CuGaO6Si2 [R3, No. 146] (at p = 20 GPa) was studied in HSE, where its theoretical bandgap energy equals 3.24 eV.
Co3Hf8Ni [P4/mmm, No. 123] was studied in r²SCAN, where its average DOS within approximately ±0.4 eV of the Fermi level equals 0.826 states/eV per atom, its DOS spin polarization near EF equals -7.73 % and its maximum atom-resolved spin moment equals 1.515 μ_B.
Ge2SrTe3 [P-3m1, No. 164] was studied in HSE, where its Debye temperature (elastic) equals 252.1 K.
C4H6I2N2Zn [Cmcm] (at 0.5 GPa) was studied in SevenNet-0+D3(BJ) (machine-learned potential), where its wavenumber of the lowest-lying optical phonon at the Brillouin zone centre (negative if imaginary) equals -28.74 cm^-1.
AgCoCuSn [Pmmm, No. 47] (applied [010]–[100] shear of +3%) was studied in r²SCAN, where its wavenumber of the lowest-lying optical phonon at the Brillouin zone centre (negative if imaginary) equals 72.79 cm^-1.
Ge2Mn2U [I4/mmm, No. 139] ((001)-plane biaxial strain: +3.6%) was studied in GGA-PBEsol, where its maximum atom-resolved spin moment equals 1.750 μ_B and its average in-plane stress (σxx + σyy)/2 (tensile > 0) equals 7.115 GPa.
NiPt [Amm2] was studied in PBEsol+SOC, where its magnetic moment per atom equals 0.51 μB/atom. As measured, NiPt (disordered, Fm-3m) has a saturation moment per atom of 0.25 μB (disordered, vibrating sample magnetometer).
C14H12F4Br2N2 [P21/c, No. 14] was studied in HSE06+D3 (remark: doubtful: two programs disagree under rVV10), where its unit cell dimension c equals 13.38 Å and its ∠(a, c) of the conventional cell equals 104.2 degrees.
Within BLYP, BiGa2Sr2 [Cmmm, No. 65] is found to have an average volume per atom of 32.0 Å³/atom.
GdO2 [C2/m, No. 12] was studied in GGA-PBEsol, where its G_Hill equals 56.22 GPa, its E_VRH equals 149.8 GPa, its maximum atom-resolved spin moment equals 6.849 μ_B, its νH equals 0.332, its polycrystalline P-wave velocity equals 5.303 km s⁻¹ and its transverse wave speed cT in a polycrystalline solid equals 2.657 km s⁻¹.
Within TASK, As2Ge [Pa-3, No. 205] is found to have an average DOS within approximately ±0.4 eV of the Fermi level of 0.294 states/eV per atom.
AsNb3S6 [P21/m, No. 11] was studied in rev-vdW-DF2, where its average DOS within approximately ±0.4 eV of the Fermi level equals 0.475 states/eV per atom.
Within OFR2, N2Sn3Zn [P63/mmc, No. 194] (remark: doubtful: it includes the strain energy of another functional's geometry) is found to have a heat of formation of 0.33 eV per atom.
AlMo5 [Cmmm] was studied in GGA-PBEsol, where its wavenumber of the lowest-lying optical phonon at the Brillouin zone centre (negative if imaginary) equals 151.8 cm^-1.
Cd2Ga3VZn [C2/m, No. 12] was studied in GGA-PBEsol, where its average volume per atom equals 17.4 Å³/atom.
Within SevenNet-0 (machine-learned potential), AgO4SbZn [I-4, No. 82] is found to have a heat of formation of -1.03 eV per atom.
HI3Si [P63, No. 173] (at p = 2 GPa) was studied in HSE06+D3, where its lattice parameter a equals 7.159 Å, its unit cell dimension c equals 7.108 Å, its volumetric mass density equals 4.314 g/cm3, its average nearest-neighbor distance ⟨dNN⟩ equals 2.036 Å and its mean distance between the I site and its first-shell neighbors equals 2.417 Å.
Within PET-OMat-S (machine-learned potential), Co3Ni3V2 [Pmmm, No. 47] is found to have a wavenumber of the lowest-lying optical phonon at the Brillouin zone centre (negative if imaginary) of 153.6 cm^-1.
Within EAM (force field), Al7Mo6 [R-3m, No. 166] (-1% uniaxial deformation along [0001]) (remark: doubtful: it relaxed to a cell whose proportions differ from the given one's by over 8%) is found to have an average volume per atom of 16.2 Å³/atom.
Within HSE, MoV4 [R-3m, No. 166] is found to have an average volume per atom of 13.5 Å³/atom.
CdS2Se3Zn4 [Imm2, No. 44] ((100)-plane biaxial strain: -2%) was studied in PBEsol+D3(BJ), where its theoretical bandgap energy equals 1.51 eV.
Within HSE, Br4HgLi2 [Aem2, No. 39] is found to have a volumetric mass density of 4.176 g/cm3, an average nearest-neighbor distance ⟨dNN⟩ of 2.524 Å, a lattice parameter a of 8.464 Å, a cell parameter along the b axis of 8.439 Å and a unit cell dimension c of 11.89 Å.
SrLi2Pt [Cmcm] was studied in GGA-PBEsol, where its average volume per atom equals 22.0 Å³/atom.
Al5Cu3NiRu [P4mm, No. 99] was studied in GGA-PBEsol, where its heat of formation equals -0.43 eV per atom.
Within PET-OMat-S (machine-learned potential), N2VZr [P3m1, No. 156] is found to have a heat of formation of -1.36 eV per atom.
C4H9NO4Se [Pc, No. 7] (at p = 1.5 GPa) was studied in TASK, where its theoretical bandgap energy equals 4.82 eV.
Within SevenNet-0+D3(BJ) (machine-learned potential), C8H6Br4 [P-1] is found to have an average volume per atom of 14.3 Å³/atom. Experimentally, C8H6Br4 (P-1) has a volume of 14.70 Å³/atom (100 K, diffraction).
CaCu4In [F-43m, No. 216] (at p = 6 GPa) was studied in r²SCAN, where its average volume per atom equals 14.7 Å³/atom.
Within r²SCAN, O6P2Ra [P-31m, No. 162] (cell parameters taken from RaAs2O6) is found to have a theoretical bandgap energy of 4.03 eV.
ReIr8 [I4/mmm] was studied in r²SCAN, where its volumetric mass density equals 22.35 g/cm3, its average nearest-neighbor distance ⟨dNN⟩ equals 2.677 Å, its lattice parameter a equals 8.163 Å, its unit cell dimension c equals 3.845 Å and its average distance from the Re site to its 12 nearest neighbors equals 2.691 Å.
Cd3ZnSTe3 [R3m] was studied in HSE, where its theoretical Eg (direct) equals 1.145 eV, its hole effective mass mh* harmonically averaged over directions equals 0.252 mₑ and its 50th-percentile optical transition energy equals 5.293 eV.
Within r²SCAN, Al2GeMnO6 [R3, No. 146] is found to have a B0 of 222 GPa.